{"compound": "RbKSn8P6O24", "space_group": "R3", "method": "PBE", "calculated VBM–CBM gap [eV]": 3.8}
{"compound": "rock salt strontium monoxide", "method": "WC", "calculated VBM–CBM gap [eV]": 3.2, "experiment": "band gap = 5.77 eV"}
{"compound": "HfZr4TaNbN7", "space_group": "Cm", "method": "PBEsol", "calculated VBM–CBM gap [eV]": 0.0}
{"compound": "Ta2WMoN4", "space_group": "Cm", "method": "PBEsol", "calculated VBM–CBM gap [eV]": 0.0}
{"compound": "CrTaO4", "space_group": "I41md", "system": "(110) surface, 9.3 Å film", "method": "PBEsol", "calculated VBM–CBM gap [eV]": 0.8, "experiment": "bulk CrTaO4 (alloy, P42/mnm): band gap = 2.82 eV (UV-vis diffuse reflectance)"}
{"compound": "B3P2N", "space_group": "Cmcm", "method": "r²SCAN", "remark": "doubtful: so small a gap may close between the k-points", "calculated VBM–CBM gap [eV]": 0.0}
{"compound": "fcc elemental rhodium(0 0 1)", "system": "11.5 Å slab", "method": "PBE", "calculated VBM–CBM gap [eV]": 0.0, "experiment": "bulk Rh (Fm-3m): band gap = 0 eV (a metal, no gap)"}
{"compound": "C54 TiSi2", "space_group": "Fddd", "system": "(100) surface, 6.0 Å film", "method": "SCAN", "calculated VBM–CBM gap [eV]": 0.0, "experiment": "bulk TiSi2 (Fddd): band gap = 0 eV (a metal, no gap)"}
{"compound": "palladium diarsenide (PdAs2)", "space_group": "I4/mmm", "system": "nanosheet, number of layers: 3", "method": "LDA", "calculated VBM–CBM gap [eV]": 0.0}
{"compound": "scacchite (MnCl2)", "space_group": "R-3m", "method": "LDA", "remark": "not the ground state", "calculated VBM–CBM gap [eV]": 1.1}
{"compound": "Y2ScAlN4(11-20)", "space_group": "R-3m", "system": "8.2 Å slab", "method": "PBE", "calculated VBM–CBM gap [eV]": 0.5}
{"compound": "zinc blende cadmium monosulfide(1 1 0)", "space_group": "F-43m", "system": "6.2 Å slab", "method": "HSE06@PBE", "calculated VBM–CBM gap [eV]": 2.7, "experiment": "bulk CdS (sphalerite, F-43m): band gap = 2.42 eV (298 K)"}